SevenNet-0+D3(BJ) (machine-learned potential) gives AlInGa2SbAs3 (P3m1) (3 + 3 superlattice) a Debye characteristic temperature from elastic data of 215.7 K. optB88-vdW predicts that a two-dimensional structure of PtNiSe2 (bilayer, 180° twist, Se on top of Se) has a density of states N(E) averaged over approximately EF ± 0.2 eV of 0.523 states/eV per atom. HSE03 gives a two-dimensional structure of CdSc2Se4 a theoretical energy gap of 1.87 eV. rev-vdW-DF2 predicts that a two-dimensional structure of Bi2S3 (parallel-stacked bilayer, S on top of S) has a binding energy per unit area between the two layers of 0.163 J/m2. PBEsol gives trigonal AlGaN2 (P3m1) (1/1 superlattice) a hole effective mass mh* harmonically averaged over directions of 0.649 m_0. LDA gives tetragonal Ag2AlInTe4 (I-4) (1/1 superlattice) a formation energy of -0.25 eV per atom. Measurements on HfO2 (phase not stated) find a formation enthalpy of -1094 kJ/mol. PBEsol gives cubic HfO2 (Fm-3m) (remark: doubtful) a formation energy of -3.51 eV per atom. LDA gives MoWS3Se (P3m1) (1 + 1 superlattice) a hole effective mass mh* harmonically averaged over directions of 0.737 m_0. PBE+D3(BJ) predicts that a sheet of NbS2 (two layers, turned 180°, S over S) has a density of states N(E) averaged over approximately EF ± 0.2 eV of 0.848 states/eV per atom and a binding energy per unit area between the two layers of 0.380 J/m2. SevenNet-0+D3(BJ) (machine-learned potential) gives WMoSe2S2 (P-6m2) (2 + 2 superlattice) a C44 of 9.63 GPa, a highest Γ-point phonon frequency of the simulation cell of 431.5 1/cm and a Poisson's ratio (Voigt–Reuss–Hill average) of 0.332. As measured, Gd2O3 (Ia-3) has a volume of 15.70 Å³/atom (diffraction). PBE predicts that hexagonal Gd2O3 (P-3m1) has an average volume per atom of 14.5 Å³/atom. LDA gives hexagonal TiMoSe4 (P-6m2) (remark: doubtful: it includes the strain energy of another functional's geometry) a formation energy of -0.85 eV per atom. Experimentally, AgGaO2 (α, delafossite, R-3m) has a band gap of 2.38 eV. LDA predicts that AgGaO2 (P3m1) has a theoretical energy gap of 0.00 eV. PBE predicts that tetragonal Hf2SnSiO8 (I-4m2) has an average volume per atom of 12.2 Å³/atom. PBE gives tetragonal CsSnICl2 (P4/mmm) an average volume per atom of 40.2 Å³/atom. PBEsol predicts that cubic AlSbO3 (Pm-3m) has an average volume per atom of 10.3 Å³/atom.